At the MACE-MPA-0 (machine-learned potential) level, CoZnAl (space group No. 216) shows a volume of 15.0 Å³ per atom.
According to GW (G₀W₀@PBE), YSc2InN4 (space group P2/m) (+1% uniaxial strain along [001]) has a calculated band gap of 1.49 eV.
According to SevenNet-l3i5 (machine-learned potential), Ba2Sb2O5 (space group P21/c) has a volume of 19.0 Å³ per atom.
At the GFN1-xTB (tight binding) level, PbSi$_{2}$N$_{4}$ (space group No. 9) shows a shear modulus (Hill average) of 63.81 GPa and a Young's modulus (Hill average) of 167.0 GPa.
At the MACE-MPA-0 (machine-learned potential) level, elemental sodium (Na) (space group No. 229) shows a shear modulus (Hill average) of 2.60 GPa, a Young's modulus (Hill average) of 6.97 GPa, an elastic constant C11 of 8.15 GPa, an elastic constant C12 of 6.91 GPa, an elastic constant C44 of 6.01 GPa and a Poisson's ratio (Hill average) of 0.341. As measured, Na (Im-3m) has a shear modulus of 2.52 GPa (bcc), a Young's modulus of 3.9 GPa (polycrystal, 295 K, nanoindentation), a C11 of 7.4 GPa (bcc, single crystal, 300 K, adiabatic), a C12 of 6.2 GPa (bcc, 298 K), a C44 of 4.2 GPa (300 K) and a Poisson's ratio of 0.34 (bcc, 298 K, annealed).
According to r²SCAN, HfZrN$_{2}$ (space group No. 187) (remark: doubtful) has a mean Fermi velocity of 5.923 10⁵ m/s.
At the PBE+U level, Ag$_{5}$HgVO$_{6}$ (space group No. 163) shows a formation energy of -0.84 eV per atom.
According to PBE+D3, muriate of potash (KCl) has a Poisson's ratio (Hill average) of 0.253, a longitudinal speed of sound in a polycrystal of 3.812 km/s, a transverse speed of sound in a polycrystal of 2.191 km/s and an elastic Debye temperature of 226.9 K. Measurements on it find a Poisson's ratio of 0.28 (298 K, adiabatic, Hill average of single-crystal elastic constants, ultrasonic), a longitudinal speed of sound of 3.92 km/s (300 K, isotropic average from single-crystal constants), a transverse speed of sound of 2.17 km/s (from the shear modulus and density) and a Debye temperature of 230 K (sylvite).
According to PET-OMat-S (machine-learned potential), Ga$_{2}$PAs (space group No. 31) has a bulk modulus of 66 GPa.
At the GGA-PBE level, NiMo$_{2}$ (space group No. 164) (on the lattice of NiAl2) shows a calculated band gap of 0.00 eV.
According to PBE+D4, GaAlAsSb (space group No. 156) (remark: doubtful: the gap is so narrow that the bands may be inverted) has a hole mass (harmonic mean over directions) of 0.135 m_e.
According to WC, Pb4C3Ge (space group Amm2) has a density of states within about 0.2 eV of the Fermi level of 0.192 states/eV per atom.
According to GGA-PBEsol, KZnLuH$_{6}$ (space group No. 156) has a calculated smallest direct gap of 1.382 eV.
At the GGA-PBE level, Mg$_{3}$Zn$_{2}$O$_{5}$ (space group No. 166) (at 4 GPa) shows a change in volume of -2.385 %.
At the r²SCAN level, CoAgGe$_{2}$ (space group No. 31) shows a volume of 16.4 Å³ per atom.
At the PET-MAD-S 1.6 (machine-learned potential) level, CsSnI2Br perovskite (space group P4/mmm) (+0.75% uniaxial strain along [100]) (remark: without LO-TO splitting) shows a highest zone-center phonon of 55 cm⁻¹.
At the GGA-PBEsol level, iron monoselenide (FeSe) (space group No. 194) (at 3 GPa) shows a lowest optical phonon at the zone centre (negative if imaginary) of 132.3 cm⁻¹.
According to GGA-PBE, TaVN$_{2}$ (space group No. 156) has a volume of 12.0 Å³ per atom.
According to GGA-PBE, Rb$_{3}$As$_{5}$O$_{9}$ (space group No. 157) (remark: doubtful) has a hole mass (harmonic mean over directions) of 2.060 m_e.
According to PET-OMat-S (machine-learned potential), HfZrTiN3 (space group P3m1) (+1.5% biaxial strain in the (0001) plane) has an energy relative to the unstrained cell of 6.440 meV/atom and a mean in-plane stress, positive in tension of 6.093 GPa.
According to MACE-MPA-0 (machine-learned potential), TiSiC$_{2}$ (space group No. 156) (P3m1 order with 25% unlike pairs) has a volume of 11.9 Å³ per atom.
At the PBE+D3(BJ) level, Al2AsP (space group P-6m2) (remark: doubtful) shows a density of states within about 0.2 eV of the Fermi level of 0.074 states/eV per atom.
At the PET-OMat-S (machine-learned potential) level, zircon-type gadolinium orthovanadate (-1% biaxial strain in the (110) plane) shows an energy relative to the unstrained cell of 1.566 meV/atom and a mean in-plane stress, positive in tension of -1.753 GPa.
At the GGA-PBEsol level, Al2PSb (space group P3m1) (-1.5% uniaxial strain along [11-20], other dimensions held) (remark: without LO-TO splitting) shows a highest zone-center phonon of 417 cm⁻¹.
According to PET-OMAD-S (machine-learned potential), SrAuSi$_{3}$ (space group No. 107) (+2.25% biaxial strain in the (001) plane) (remark: without LO-TO splitting) has a highest zone-center phonon of 358 cm⁻¹.
At the PBE+U level, GdSO4F (space group Pnma) shows a largest spin moment on one atom of 6.830 μB.
According to WC, MoPtSi (space group No. 107) has a calculated band gap of 0.00 eV.
According to PBE+D4, a sheet of Bi$_{2}$InSbS$_{6}$ has an electron effective mass of 0.21 electron masses.
At the LDA level, Cd$_{4}$S$_{3}$Te (space group No. 166) (remark: doubtful: it includes the strain energy of another functional's geometry) shows a formation energy of -0.47 eV per atom.
According to GGA-PBE, zinc-blende BP (space group F-43m) has an electron effective mass of 0.31 electron masses. In experiments on it, the electron mass is 0.67 m_e (zincblende, 300 K).
According to GGA-PBEsol, TiSiO4 (space group P2/c) has a lattice constant a of 5.159 Å, a lattice constant b of 5.176 Å, a lattice constant c of 5.126 Å, a density of 3.905 g/cm³, a mean distance to the nearest neighbour of 1.812 Å and a β of the conventional cell of 119.6 °.
At the rev-vdW-DF2 level, carborundum (SiC) (space group No. 187) shows a volume of 13.8 Å³ per atom. When SiC (24-layer polytype, R3m) is measured, the volume is 10.37 Å³/atom (diffraction).